DFT results

With r2SCAN meta-GGA, we obtain for trigonal NaCa2Al6 (P-3m1, No. 164) a mean atomic volume of 21.0 Å^3/atom. Calculations on 2H-niobium diselenide with r2SCAN+rVV10 yield a mean atomic volume of 22.3 Å^3/atom. In the lab, NbSe2 (P63/mmc) shows a volume of 21.44 Å³/atom (diffraction).